Computed values

Sn2GeSiO8 (P2/m), (001) in-plane biaxial strain of +2.25%
functional: PBE
mean atomic volume: 10.9 Å³/atom

Hf2SSe3, sheet
functional: PET-OMAD-S (machine-learned potential)
heat of formation: -1.38 eV per atom

h-boron nitride, (0001) in-plane biaxial strain of +2.4%
functional: rev-vdW-DF2
lattice parameter a: 2.570 Å
c lattice constant: 6.573 Å
crystal density: 2.192 g/cm³
avg. NN distance r_NN: 1.484 Å
shortest bond length from B to its first coordination sphere: 1.484 Å
first-shell B bond distance (max.): 1.484 Å
experiment: unstrained BN (P63/mmc): a = 2.504, c = 6.66 Å; unstrained BN (hexagonal, P63/mmc): density 2.2 g/cm³

SnCuAg2 (Pmn21)
functional: PBEsol
electronic DOS in a window of about ±0.2 eV centered on the Fermi energy: 0.256 states/eV per atom

Ga2Sb2Se3Te3 (C2/m)
functional: MACE-MPA-0 (machine-learned potential)
remark: without LO-TO splitting
maximum zone-center phonon frequency (no LO-TO splitting): 180 cm^-1

niobium arsenide (I41md)
functional: PBE
remark: without LO-TO splitting
maximum zone-center phonon frequency (no LO-TO splitting): 257 cm^-1
experiment: highest zone-centre phonon 268 cm⁻¹ (at room temperature, by Raman spectroscopy, on a single crystal)

BeCo2Ti (Fm-3m), (110) in-plane biaxial strain of +2.25%, no out-of-plane cell relaxation
functional: PET-OMat-S (machine-learned potential)
strain-induced change in total energy: 14.04 meV atom⁻¹
mean biaxial stress (tension positive): 8.691 GPa

NbMoS2Se2 (P-6m2)
functional: PBE+D3(BJ)
mean atomic volume: 19.1 Å³/atom

CsCl-type MoTa
functional: PBE
crystal density: 13.65 g/cm³
avg. NN distance r_NN: 2.797 Å
lattice parameter a: 3.229 Å
⟨d_NN⟩ (Ta site, 8-fold coordination): 2.797 Å

AlGaIn2O6 (P-6m2)
functional: r2SCAN+D3(BJ)
theoretical smallest direct gap: 2.771 eV

Sn4S5Se3 (Cm), Cm ordering, 54% unlike pairs
functional: PBE+D3(BJ)
theoretical band gap E_g: 0.64 eV
experiment: SnS1.25Se0.75 (alloy, P-3m1): optical gap 1.71 eV (300 K, piezoreflectance)

Pd3CoGeSi3 (Pm)
functional: PET-MAD-S 1.6 (machine-learned potential)
mean atomic volume: 14.2 Å³/atom

rock salt titanium nitride (Fm-3m), +1.5% strain applied along the [001] axis
functional: GFN1-xTB (tight binding)
strain-induced change in total energy: 1.954 meV atom⁻¹
uniaxial stress (+ tensile, − compressive): 3.765 GPa

AgLiBaGeSe4 (I-4), +3% strain applied along the [001] axis
functional: PBEsol
strain-induced change in total energy: 1.916 meV atom⁻¹
uniaxial stress (+ tensile, − compressive): 0.780 GPa

Mg3Pb3S2Se4 (P4mm)
functional: PET-MAD-S 1.6 (machine-learned potential)
mean atomic volume: 24.7 Å³/atom

InScGa2O6 (R3), (0001) in-plane biaxial strain of -1%
functional: r2SCAN
theoretical band gap E_g: 3.67 eV

Sn3S5Se (P3m1), -1.5% biaxial strain in the (0001) plane
functional: PET-OMAD-S+D3(BJ) (machine-learned potential)
strain-induced change in total energy: 4.390 meV atom⁻¹
mean biaxial stress (tension positive): -2.226 GPa

zinc blende aluminum arsenide
functional: PBEsol
theoretical smallest direct gap: 1.883 eV
experiment: smallest direct gap 2.9 eV (zinc blende, photoresponse of surface barrier contact)

GeSi2N4 (Pm)
functional: PET-MAD-S 1.6 (machine-learned potential)
mean atomic volume: 11.0 Å³/atom

GaV3Ta3Ge (R3)
functional: MS2
theoretical band gap E_g: 0.00 eV

Cu7AgO4 (C2/m), (001) in-plane biaxial strain of +1.5%
functional: PBEsol
first-shell O bond distance (max.): 1.852 Å
lattice strain Δd/d_0 of the (001) planes: -2.491 %

C14 Laves phase NbFe2 (P63/mmc), +2% biaxial strain in the (0001) plane
functional: PBE
net magnetic moment μ: 0.84 Bohr magnetons per atom

rutile hafnium oxide (P42/mnm)
functional: GW (G0W0@PBEsol)
theoretical smallest direct gap: 5.573 eV
experiment: HfO2 (monoclinic, P21/c): smallest direct gap 5.61 eV (powder, 300 K, diffuse reflectance)

WNbTe4, sheet, uniaxial Δa/a_0 = +3%, with a the shortest lattice vector
functional: revPBE
remark: doubtful: the average over energy may be far from the value at the Fermi level itself, and can even change the other way
electronic DOS in a window of about ±0.2 eV centered on the Fermi energy: 0.668 states/eV per atom

wurtzite indium nitride (P63mc)
functional: r2SCANh
theoretical band gap E_g: 0.68 eV
experiment: band gap 0.7 eV (approximate)

TmMg3 (Pm-3m)
functional: PBE+U
net magnetic moment μ: 0.27 Bohr magnetons per atom

CsO3Cl (P21/m)
functional: PBEsol
mean atomic volume: 22.1 Å³/atom
experiment: CsO3Cl (R3m): volume 19.67 Å³/atom (298 K, diffraction)

Ta7Fe6 (R-3m), +1.6% biaxial strain in the (0001) plane
functional: CHGNet 0.3.0 (machine-learned potential)
strain-induced change in total energy: 5.403 meV atom⁻¹
mean biaxial stress (tension positive): 3.846 GPa

calcium hexaboride (Pm-3m), -2.25% strain applied along the [001] axis
functional: r2SCAN
crystal density: 2.511 g/cm³
avg. NN distance r_NN: 1.849 Å
shortest bond length from B to its first coordination sphere: 1.626 Å
first-shell B bond distance (max.): 1.747 Å
average lateral strain: 0.033 %
experiment: unstrained CaB6 (Pm-3m): density 2.45 g/cm³

thallium hexafluorosilicate (Fm-3m), (111) in-plane biaxial strain of -3%, no out-of-plane cell relaxation
functional: PBEsol
strain-induced change in total energy: 5.986 meV atom⁻¹
mean biaxial stress (tension positive): -1.921 GPa

calcite-type scandium borate
functional: PBEsol
remark: without LO-TO splitting
maximum zone-center phonon frequency (no LO-TO splitting): 1220 cm^-1

barium iron tantalate (P4/mmm), (001) in-plane biaxial strain of -3%
functional: PBE
remark: not the ground state
net magnetic moment μ: 0.39 Bohr magnetons per atom